Calculated properties

At the r²SCAN+D3(BJ) level, rhombohedral SrTeSO6 (R3, no. 146) shows an average volume per atom of 21.4 A^3/atom.
At the SCAN level, rhombohedral Pb3SnS4 (R-3m, no. 166) (at 2 GPa) shows an average volume per atom of 25.0 A^3/atom.
According to SevenNet-0+D3(BJ) (machine-learned potential), monoclinic Ba2CN2BrCl (Cm, no. 8) has an average volume per atom of 25.8 A^3/atom.
According to DFT-r2SCAN, LiGaGeSeS3 (P1) has an average volume per atom of 22.8 A^3/atom.
According to DFT-HSE06, Pd4AuIn (C2/m) (at 3 GPa) has an average volume per atom of 15.8 A^3/atom.
According to SG4, orthorhombic BaScAgTe3 (Cmcm, no. 63) has an average volume per atom of 29.0 A^3/atom.
According to DFT-PBEsol, tetragonal LiCd2GaTe4 (I-42m, no. 121) (at 1.5 GPa) has an average volume per atom of 30.5 A^3/atom.
According to DFT-r2SCAN, Sr2Ga2Al (Immm) has an average volume per atom of 27.9 A^3/atom.
According to PET-OMAD-S (machine-learned potential), Zn3PdAg (C2/c) (at 2.5 GPa) has an average volume per atom of 14.1 A^3/atom.
According to DFT-r2SCAN, Al4P3As (Pmm2) has an average volume per atom of 21.1 A^3/atom.
According to SG4, trigonal Ti3AlC2N2 (P3m1, no. 156) has an average volume per atom of 11.1 A^3/atom.
At the SevenNet-l3i5 (machine-learned potential) level, CaGaH5 (P21) (+1% biaxial strain in the (001) plane) shows an average volume per atom of 11.1 A^3/atom.
According to DFT-r2SCAN, orthorhombic CuAl3 (Pmmn, no. 59) has an average volume per atom of 14.6 A^3/atom.
According to PET-MAD-S 1.6 (machine-learned potential), ZnSe (+2% biaxial strain in the (110) plane) has an average volume per atom of 23.3 A^3/atom. Experiment gives unstrained ZnSe (F-43m) a volume of 22.76 Å³/atom (diffraction).
According to DFT-r2SCAN, rhombohedral ordered Ge3.5Si2.5C (R3m, no. 160) has an average volume per atom of 18.7 A^3/atom.
At the DFT-PBEsol level, La2Rh4NiPtB2 (I4/mmm) shows an average volume per atom of 15.0 A^3/atom.